DFT results

Al4 O12 Ti3 (R3m), NM calculation | r2SCAN+U | formation energy -3.20 eV atom⁻¹
Ag2ZnSiO4 (Pc) | r2SCAN meta-GGA | formation energy -1.60 eV atom⁻¹
O6 Rh1 Ru2 (C2/m), NM calculation | r2SCAN meta-GGA | formation energy -1.04 eV atom⁻¹
Fe1 Ga3 (P4<sub>2</sub>/mnm) | r2SCAN meta-GGA | formation energy -0.10 eV atom⁻¹ [lab value: formation enthalpy = -99.2 kJ/mol (powder, 298 K, direct synthesis calorimetry)]
Ca4 Ni1 O5 (P4/nmm) | r2SCAN+U | formation energy -2.83 eV atom⁻¹
ZnBeTe2 (I-42d) | r2SCAN+rVV10 | formation energy -0.49 eV atom⁻¹
Ba2 Cr1 O6 Ru1 (P-6m2) | r2SCAN meta-GGA | formation energy -2.41 eV atom⁻¹
H1 Ti2 V3 (I-4m2) | r2SCAN meta-GGA | formation energy -0.09 eV atom⁻¹
Ge1 S1 Y2 (R-3m) | r2SCAN+rVV10 | formation energy -1.72 eV atom⁻¹
As1 O3 Ti1 (P2<sub>1</sub>/c) | r2SCAN+U+rVV10 | formation energy -2.35 eV atom⁻¹
Co1 Mo3 P4 (R-3m) | r2SCAN+rVV10 | formation energy -0.41 eV atom⁻¹
B5 Lu3 O12 (Pmna) | r2SCAN meta-GGA | formation energy -3.13 eV atom⁻¹
CaGa2WTe6 (P-31m) | r2SCAN meta-GGA | formation energy -0.37 eV atom⁻¹
Ti6IrCu (P-4m2) | r2SCAN meta-GGA | formation energy -0.33 eV atom⁻¹
Cu1 La3 O5 (Fmm2), NM calculation | r2SCAN meta-GGA | formation energy -3.12 eV atom⁻¹
SiTe3 (R3) | r2SCAN+rVV10 | formation energy 0.03 eV atom⁻¹
Fe1 Zn1 (P4/mmm) | r2SCAN meta-GGA | formation energy -0.01 eV atom⁻¹
Al1 Ga2 Sb1 Te6 (Cm) | r2SCAN+rVV10 | formation energy -0.30 eV atom⁻¹
Br2 Xe1 (P4/m) | r2SCAN+rVV10 | formation energy -0.05 eV atom⁻¹
Ni2SnO5 (C2/c) | r2SCAN+U+rVV10 | formation energy -1.21 eV atom⁻¹
Ca3TiO4 (R-3m) | r2SCAN+U | formation energy -3.09 eV atom⁻¹
NbNiGe (Pnma) | r2SCAN meta-GGA | formation energy -0.53 eV atom⁻¹
As2 Mn1 Zn2 (Ibam) | r2SCAN meta-GGA | formation energy -0.24 eV atom⁻¹
Ca2RuO5 (Pna21) | r2SCAN meta-GGA | formation energy -2.15 eV atom⁻¹
Be4 Ga2 Ge3 N10 Si1 (P2<sub>1</sub>) | r2SCANh | formation energy -0.86 eV atom⁻¹
Au1 Co1 Cu1 Se3 (P4/nmm) | r2SCAN+rVV10 | formation energy -0.01 eV atom⁻¹
Ge1 La2 Te4 (Cc) | r2SCAN+rVV10 | formation energy -1.36 eV atom⁻¹
Bi2 Na5 O10 Y3 (C2/m) | r2SCAN+rVV10 | formation energy -2.44 eV atom⁻¹
Y4InN5 (R-3m) | r2SCAN+rVV10 | formation energy -1.63 eV atom⁻¹
Bi3 In1 Mn1 Sc1 (P-3m1) | r2SCAN+rVV10 | formation energy -0.18 eV atom⁻¹
Ag1 Ga1 Nb2 S5 (C2) | r2SCAN+rVV10 | formation energy -0.93 eV atom⁻¹
Ga2 La1 Rh2 (P4/nmm) | r2SCAN meta-GGA | formation energy -0.89 eV atom⁻¹